DFT results

Q: What does HSE06 give for a (10-10) slab of NiCu5 (P-3m1) (6.5 Å slab)?
A: The calculated band gap is 0.00 eV.

Task: estimate the GGA-PBEsol result for I incorporated on the Te sublattice (I_Te) (site 2 of 4) in a sheet of TaMoTe4 (substituted fraction x = 1/24).
Answer: density of states within about 0.4 eV of the Fermi level 0.369 states/eV per atom

Task: estimate the AM05 result for a neutral Mg-on-Ag antisite in Mg8YAg4 (C2/m) (26-atom cell, from the pure elements) (remark: doubtful: it includes the strain energy of another functional's geometry).
Answer: formation energy 0.46 eV

Task: estimate the sX-LDA result for a (1 0 0) slab of copper silver sulfide (Pnma) (11.9 Å slab).
Answer: calculated band gap 0.82 eV
As measured, bulk AgCuS (room-temperature orthorhombic (beta), Cmc21) has a band gap of 1.25 eV (powder, 300 K, diffuse reflectance).

Task: estimate the HISS result for the (001) surface of LaAuS2 (Pmma) (17.3 Å film) (remark: doubtful: it includes the strain energy of another functional's geometry).
Answer: surface energy 0.30 J/m²

Task: estimate the TM result for Bi incorporated on the W sublattice (Bi_W) (site 1 of 2) in NbW2MoS8 (P1) (substituted fraction x = 1/6).
Answer: density of states within about 0.4 eV of the Fermi level 0.261 states/eV per atom

Task: estimate the GGA-PBEsol result for Zn incorporated on the Sn sublattice (Zn_Sn) in Pd6AlSn2 (P-62m) (8.33% Zn-doped).
Answer: density of states within about 0.4 eV of the Fermi level 0.360 states/eV per atom

Task: estimate the r²SCAN result for a neutral Ni vacancy in Mo3Ni2N (P4132) (24-atom cell).
Answer: mean outward shift of the defect site's first shell of neighbours 0.002 Å and largest shift of a host atom 0.069 Å

Task: estimate the r²SCAN result for Li incorporated on the Cu sublattice (Li_Cu) (next to 3 Ag and 9 Cu) in Co2AgCu (P3m1) (11.1% Li-doped).
Answer: density of states within about 0.4 eV of the Fermi level 0.631 states/eV per atom, spin polarisation near the Fermi level -57.85 %, net spin moment of the cell 33.06 μB and largest spin moment on one atom 2.029 μB

Task: estimate the GGA-PBEsol result for a (1 0 0) slab of V2MoO6 (P4_2/mnm) (9.3 Å slab).
Answer: magnetic moment 0.09 μB per atom

Task: estimate the HSE06 result for Cs substituting for K in FrK2As (Fm-3m) (1 in 16).
Answer: substitution energy 0.19 eV

Task: estimate the WC result for neutral antisite Se on the Au sublattice (Se_Au) in LiLa2AuO2Se2 (P-4m2) (vs. pure elements, 32 atoms/cell) (remark: doubtful: it includes the strain energy of another functional's geometry).
Answer: formation energy 1.55 eV